DFT results

## TiSr<sub>2</sub>GeO<sub>6</sub> (space group Fm-3m)
r2SCAN+rVV10 results
formation energy: -3.1 eV per atom

## Cs<sub>2</sub>ZnC<sub>2</sub>O<sub>6</sub> (space group I-42d)
r²SCAN results
formation energy: -1.7 eV per atom

## CoSn2TaS8 (space group P1)
r2SCAN+rVV10 results
formation energy: -0.6 eV per atom

## Ca2(H2PO4)(PO4) (space group C2)
r²SCAN results
formation energy: -2.5 eV per atom
experiment: CaHPO4 (triclinic, P-1): formation enthalpy -1820 kJ/mol, or -2.695 eV/atom (298 K)

## TiHfN<sub>2</sub> (space group I4<sub>1</sub>/amd)
r²SCAN results
formation energy: -1.9 eV per atom

## B19 IrW
r²SCAN results
formation energy: -0.3 eV per atom

## TiPbO<sub>4</sub> (space group P2<sub>1</sub>/c)
r²SCAN results
formation energy: -2.1 eV per atom

## PtMo (space group Pmma)
PBE results
formation energy: -0.3 eV per atom

## Ba<sub>4</sub>GeAs<sub>4</sub> (space group P-43n)
r2SCAN+rVV10 results
formation energy: -1.2 eV per atom

## Zn4Si2O7(OH)2·H2O (space group Imm2)
r²SCAN results
formation energy: -1.9 eV per atom
experiment: formation enthalpy -3865 kJ/mol for Zn4Si2H4O10, or -2.003 eV/atom (298.15 K, melt solution calorimetry)

## NbS<sub>2</sub> (space group P6<sub>3</sub>/mmc)
PBE results
formation energy: -1.1 eV per atom
experiment: NbS2 (phase not stated): formation enthalpy -356 kJ/mol, or -1.23 eV/atom (298.15 K)

## Cd<sub>3</sub>S<sub>2</sub>F<sub>2</sub> (space group P4<sub>2</sub>/nmc)
r2SCAN+rVV10 results
formation energy: -1.5 eV per atom

## Pt<sub>2</sub>ThPr<sub>2</sub> (space group R-3)
r²SCAN results
formation energy: -1.0 eV per atom

## B2 RuNb
r²SCAN results
formation energy: -0.2 eV per atom

## Cs3NbF8 (space group I-42m)
r²SCAN results
formation energy: -3.3 eV per atom

## LuCsO<sub>2</sub> (space group P2<sub>1</sub>/m)
r2SCAN+rVV10 results
formation energy: -2.9 eV per atom